{"compound": "Cs₂NaRhF₆", "space_group": "Fm-3m, No. 225", "method": "DFT-LDA", "theoretical minimum direct band gap [eV]": 1.897}
{"compound": "Li2AcBS4", "space_group": "I-42m", "method": "PET-OMat-S+D3(BJ) (machine-learned potential)", "Voigt–Reuss–Hill shear modulus [GPa]": 34.06, "Young's modulus (Voigt–Reuss–Hill average) [GPa]": 88.15, "elastic stiffness constant C11 [GPa]": 124.0, "elastic stiffness constant C12 [GPa]": 49.58, "elastic stiffness constant C13 [GPa]": 50.09, "elastic stiffness constant C33 [GPa]": 98.52}
{"compound": "AlAs", "space_group": "P4₂/mnm, No. 136", "system": "-1.2% uniaxial strain along [110]", "experiment": "unstrained AlAs (F-43m): volume 22.67 Å³/atom (diffraction)", "method": "optPBE-vdW", "mean atomic volume [Å³/atom]": 24.7}
{"compound": "L21 TaCo₂Al", "method": "EAM (force field)", "mean atomic volume [Å³/atom]": 13.7}
{"compound": "In2Se5", "space_group": "I4/m", "method": "GGA-PBEsol", "incompressibility [GPa]": 24}
{"compound": "Ba₂SrIn₂AsP₃", "space_group": "Cm, No. 8", "method": "GGA-PBEsol", "transverse sound velocity vt of the polycrystalline aggregate [km/s]": 2.154, "Debye temperature from elastic constants [K]": 236.2}
{"compound": "PtAu", "space_group": "P4/nmm, No. 129", "system": "2 + 2 superlattice", "method": "r2SCAN meta-GGA", "ρλ figure of merit for c-axis transport [10⁻¹⁶ Ω m²]": 14.22}
{"compound": "Zn₅S₃SeTe", "space_group": "Imm2, No. 44", "method": "HSE06 hybrid DFT", "theoretical bandgap energy [eV]": 1.97}
{"compound": "LiScSe₂", "space_group": "R-3m, No. 166", "method": "PET-OMAD-S (machine-learned potential)", "incompressibility [GPa]": 47}
{"compound": "ZrRuC", "space_group": "P-62m, No. 189", "method": "r2SCAN meta-GGA", "lattice constant a [angstrom]": 6.308, "lattice parameter c [angstrom]": 3.301, "mass per unit volume [g cm⁻³]": 8.949, "mean nearest-neighbour (NN) spacing [angstrom]": 2.378}
{"compound": "Ra₃BaO₄", "space_group": "Cmmm, No. 65", "method": "GGA-PBEsol", "remark": "doubtful", "electron effective mass m* [m_0]": 0.49}
{"compound": "Pb₂SnSeS₂", "space_group": "C2/c, No. 15", "method": "r2SCAN meta-GGA", "formation enthalpy [eV atom⁻¹]": -0.59}
{"compound": "CsCl-type ScCo", "method": "DFT-LDA", "remark": "without LO-TO splitting", "highest optical phonon frequency at Γ [cm-1]": 224}
{"compound": "YPdP", "space_group": "P6₃/mmc, No. 194", "method": "DFT-LDA", "mean atomic volume [Å³/atom]": 17.8}
{"compound": "SnGe₄Si", "space_group": "P3m1, No. 156", "method": "GGA-PBEsol", "Voigt–Reuss–Hill shear modulus [GPa]": 40.30, "Young's modulus (Voigt–Reuss–Hill average) [GPa]": 99.90, "elastic stiffness constant C11 [GPa]": 120.4, "elastic stiffness constant C12 [GPa]": 39.15, "elastic stiffness constant C13 [GPa]": 30.14, "elastic stiffness constant C33 [GPa]": 135.4}
{"compound": "InAl₂N₃", "space_group": "P-3m1, No. 164", "method": "r2SCAN meta-GGA", "lattice constant a [angstrom]": 3.001, "lattice parameter c [angstrom]": 7.454, "mass per unit volume [g cm⁻³]": 6.020, "mean nearest-neighbour (NN) spacing [angstrom]": 2.096, "shortest bond length from N to its first coordination sphere [angstrom]": 2.055, "maximum first-shell bond length around nitrogen [angstrom]": 2.268}
{"compound": "Ti₆PdIn", "space_group": "Pm-3, No. 200", "method": "HISS", "theoretical bandgap energy [eV]": 0.00}
{"compound": "Ca₂NBr", "space_group": "R-3m, No. 166", "method": "r2SCAN meta-GGA", "min. optical phonon freq. at Γ (imag. as negative) [cm-1]": 99.22, "κl,avg (300 K) [W m⁻¹ K⁻¹]": 5.518, "phonon thermal conductivity perpendicular to the c-axis at room temperature [W m⁻¹ K⁻¹]": 6.466, "κph ∥ c at room temperature [W m⁻¹ K⁻¹]": 3.623, "isotopically pure lattice thermal conductivity κ_pure at room temperature, averaged over x, y and z [W m⁻¹ K⁻¹]": 5.604}
{"compound": "AgCdI₃", "space_group": "C2/m, No. 12", "method": "vdW-DF2", "formation enthalpy [eV atom⁻¹]": -0.70}
{"compound": "LuBiO₂I₂", "space_group": "P4mm, No. 99", "method": "SevenNet-l3i5+D3(BJ) (machine-learned potential)", "formation enthalpy [eV atom⁻¹]": -2.06}
{"compound": "W₆MoRh", "space_group": "Cmmm, No. 65", "method": "r2SCAN+SOC", "formation enthalpy [eV atom⁻¹]": 0.12}
{"compound": "GaAl₂BP₄", "space_group": "P3m1, No. 156", "system": "+1% biaxial strain in the (0001) plane", "method": "r2SCAN meta-GGA", "theoretical bandgap energy [eV]": 0.98}
{"compound": "LiAt", "space_group": "F-43m", "method": "r2SCAN meta-GGA", "formation enthalpy [eV atom⁻¹]": -1.39}
{"compound": "YCuSn", "space_group": "P6₃mc, No. 186", "method": "HISS", "min. optical phonon freq. at Γ (imag. as negative) [cm-1]": 101.4}
{"compound": "Li2InRhO4", "space_group": "P2/m", "method": "SevenNet-0 (machine-learned potential)", "mean atomic volume [Å³/atom]": 10.6}
{"compound": "MoPt2-type WPt₂", "system": "+3% biaxial strain in the (001) plane", "method": "EAM (force field)", "remark": "without LO-TO splitting", "highest optical phonon frequency at Γ [cm-1]": 141}
{"compound": "Sr₂Pt₂Cd", "space_group": "Immm, No. 71", "method": "rev-vdW-DF2", "average DOS within approximately ±0.2 eV of the Fermi level [states/eV per atom]": 0.438}
{"compound": "orthorhombic LaInO3", "space_group": "Pnma", "system": "-1.5% uniaxial strain along [100]", "method": "GGA-PBEsol", "strain energy [meV/atom]": 1.472, "σ_uniaxial (tensile > 0) [GPa]": -2.225}
{"compound": "ordered InP₀.₅Sb₀.₅", "space_group": "I-42d, No. 122", "method": "BEEF-vdW", "incompressibility [GPa]": 44}
{"compound": "SrPbF₆", "space_group": "Fm-3m, No. 225", "system": "on the lattice of SrThF6", "method": "GGA-PBEsol", "εs": 6.2}
{"compound": "In₄Al₃P₄Bi₃", "space_group": "R3m, No. 160", "method": "PET-MAD-S 1.6 (machine-learned potential)", "elastic stiffness constant C44 [GPa]": 22.19, "Poisson's ratio (Hill)": 0.297, "vL (polycrystal) [km/s]": 4.019, "transverse sound velocity vt of the polycrystalline aggregate [km/s]": 2.159, "Debye temperature from elastic constants [K]": 235.8}
{"compound": "NbGe", "space_group": "P6₃/mmc, No. 194", "system": "on the lattice of HfGe", "method": "DFT-LDA", "average DOS within approximately ±0.2 eV of the Fermi level [states/eV per atom]": 0.986, "mean Fermi speed [10⁵ m/s]": 4.194}